CoPt2Ni [Pmmm] was studied in DFT-r2SCAN, where its total magnetic moment per atom equals 0.92 μB per atom.
Within HSE06@PBE, HfZrO4 [Pc] is found to have a calculated band gap of 5.97 eV.
C [Fd-3m] (-0.75% biaxial strain in the (111) plane) was studied in DFT-PBE, where its lattice parameter a equals 3.557 Å, its mass density equals 3.547 g/cm^3, its average nearest-neighbor distance ⟨dNN⟩ equals 1.537 Å, its minimum first-shell distance around C equals 1.537 Å, its longest C–neighbour distance in the first coordination sphere equals 1.548 Å and its out-of-plane strain normal to (111) equals 0.082 %. As measured, unstrained C (diamond, Fd-3m) has a = 3.57 Å (natural diamond) and a density of 3.51 g/cm³ (298 K, type I).
Ta3VN4O4 [Cm] was studied in DFT-r2SCAN (remark: doubtful), where its electron band mass equals 1.90 m_e.
CdCl2-type NiCl2 (at 3 GPa) was studied in rev-vdW-DF2, where its lattice parameter a equals 3.400 Å, its unit cell dimension c equals 16.15 Å, its mass density equals 3.993 g/cm^3, its average nearest-neighbor distance ⟨dNN⟩ equals 2.360 Å and its shortest distance between nickel and a neighbouring atom equals 2.360 Å. As measured, NiCl2 (R-3m) at ambient pressure has a = 3.48 Å and a density of 3.55 g/cm³.
Within RPBE, TiSi5N8 [I-4] (remark: doubtful: it includes the strain energy of another functional's geometry) is found to have a formation energy from the elements of -0.92 eV/atom.
Within DFT-r2SCAN, NaAgHgO2 [I4mm] (remark: doubtful: it includes the strain energy of another functional's geometry) is found to have a formation energy from the elements of -0.68 eV/atom.
Within DFT-PBEsol, MgNiSc4O8 [F-43m] is found to have a calculated band gap of 0.00 eV.
ZrSiC2 [P3m1] was studied in DFT-PBE, where its orientationally averaged effective hole mass (harmonic average) equals 0.248 m_e.
Within DFT-PBEsol, TiAl [P-6m2] (at 8 GPa) is found to have a lattice parameter a of 2.777 Å, a unit cell dimension c of 4.546 Å, a mass density of 4.094 g/cm^3, an average nearest-neighbor distance ⟨dNN⟩ of 2.777 Å, a minimum first-shell distance around Ti of 2.777 Å and a longest Ti–neighbour distance in the first coordination sphere of 2.782 Å. Experiment gives TiAl (γ, P4/mmm) at ambient pressure a density of 3.7 g/cm³.
Within PBE+D3, BaCl2 [P-62m] (-1.5% uniaxial strain along [11-20]) is found to have an average volume per atom of 30.1 Å^3/atom. In experiments on unstrained BaCl2 (Fm-3m), the volume is 32.95 Å³/atom (diffraction).
Within DFT-PBEsol, HgZnSe2 [R3m] (-1% biaxial strain in the (0001) plane) (remark: without LO-TO splitting) is found to have a highest-frequency Γ mode without LO–TO splitting of 212 1/cm.
high-temperature hexagonal CsCuCl3 [P63/mmc] (at 1 GPa) was studied in DFT-PBEsol, where its mean density of states in a window of roughly ±0.2 eV centred on EF equals 0.831 states/eV per atom, its spin polarisation near the Fermi level equals -89.60 % and its highest spin magnetic moment among all atomic sites equals 0.474 μ_B. When CsCuCl3 (P6122) is measured, the ordered moment is 0.58 μB (for Cu, at 4.2 K, by neutron diffraction, on a single crystal).
Within PBE+D3(BJ), LiSe2O2Cl [Imm2] (remark: doubtful) is found to have an average ε∞ of 4.789 and a long-wavelength index of refraction (isotropic average) of 2.188.
ZnGeN2 [P21/c] (+2% uniaxial strain along [100], other dimensions held) was studied in HSE06@PBE, where its calculated Eg (direct) equals 2.656 eV. Measurements on unstrained ZnGeN2 (beta-NaFeO2-type orthorhombic, Pna21) find a band gap of 3.4 eV (powder, UV-vis diffuse reflectance).
Within DFT-PBEsol, In3AlO6 [Cm] is found to have a mean first-shell distance at the In site of 2.125 Å.
Within DFT-PBE, LaRu2Si2 [I4/mmm] is found to have an average volume per atom of 18.0 Å^3/atom.
ZrMoN2 [P-6m2] (+1% biaxial strain in the (0001) plane) was studied in vdW-DF-cx, where its mean density of states in a window of roughly ±0.2 eV centred on EF equals 0.437 states/eV per atom, its ⟨vF⟩ equals 4.470 10⁵ m/s, its energy relative to the unstrained structure equals 4.469 meV atom⁻¹ and its ⟨σ∥⟩ (tension positive) equals 5.185 GPa.
Within DFT-r2SCAN, GaAlSb2 [Cm] (+3% uniaxial strain along [010]) is found to have an average volume per atom of 29.7 Å^3/atom.
Within DFT (LDA), GeSi3C3Sn [C2] is found to have a calculated Eg (direct) of 0.437 eV.
NaLaTi2O6 [I-42m] was studied in MACE-MPA-0 (machine-learned potential), where its average volume per atom equals 11.8 Å^3/atom.
CdZnSe2 [P-4m2] was studied in DFT-PBE, where its min. optical phonon freq. at Γ (imag. as negative) equals 53.32 1/cm.
Within DFT-PBEsol, rutile MoO2 [P42/mnm] (remark: doubtful: it includes the strain energy of another functional's geometry) is found to have a formation energy from the elements of -1.98 eV/atom. When it is measured, the formation enthalpy is -130 kcal/mol (tetragonal, TiO2 type, 298 K).
Within DFT-HSE06, Na3ScI6 [Fm-3m] (at 3 GPa) is found to have a calculated band gap of 3.16 eV.
Within DFT-PBEsol, CoCd2 [Fddd] is found to have a mean density of states in a window of roughly ±0.4 eV centred on EF of 0.690 states/eV per atom, a spin polarisation near the Fermi level of -43.08 % and a highest spin magnetic moment among all atomic sites of 1.173 μ_B.
Cu2NiSn [Amm2] (+2% biaxial strain in the (001) plane) was studied in LDA (VWN), where its calculated band gap equals 0.00 eV.
HfWN2 [Pmm2] was studied in PET-MAD-S 1.6 (machine-learned potential), where its energy per atom referenced to the P-6m2-ordered phase with 25% unlike pairs equals -61.87 meV atom⁻¹.
Within DFT-PBE, ZrRu3C [Pm-3m] is found to have an average volume per atom of 13.8 Å^3/atom.
Nb2Se5 [I4/mmm] (at 6 GPa) was studied in DFT-PBEsol, where its average volume per atom equals 24.5 Å^3/atom.
CoPt [Pmma] was studied in DFT-PBE, where its mean density of states in a window of roughly ±0.2 eV centred on EF equals 1.022 states/eV per atom, its ⟨vF⟩ equals 3.211 10⁵ m/s, its spin polarisation near the Fermi level equals -58.91 % and its highest spin magnetic moment among all atomic sites equals 1.918 μ_B. Measurements on CoPt (CuAuI type, P4/mmm) find an ordered moment of 1.6 μB (for Co, atomically ordered).
B3 ZnO (+3% biaxial strain in the (111) plane, other dimensions held) was studied in GW (G0W0@PBE), where its calculated band gap equals 1.41 eV. When unstrained ZnO (zinc blende, F-43m) is measured, the band gap is 3.27 eV.
Within DFT-PBE, B2NSb [P-6m2] (on the lattice of B2NAs) is found to have a mean density of states in a window of roughly ±0.2 eV centred on EF of 0.085 states/eV per atom.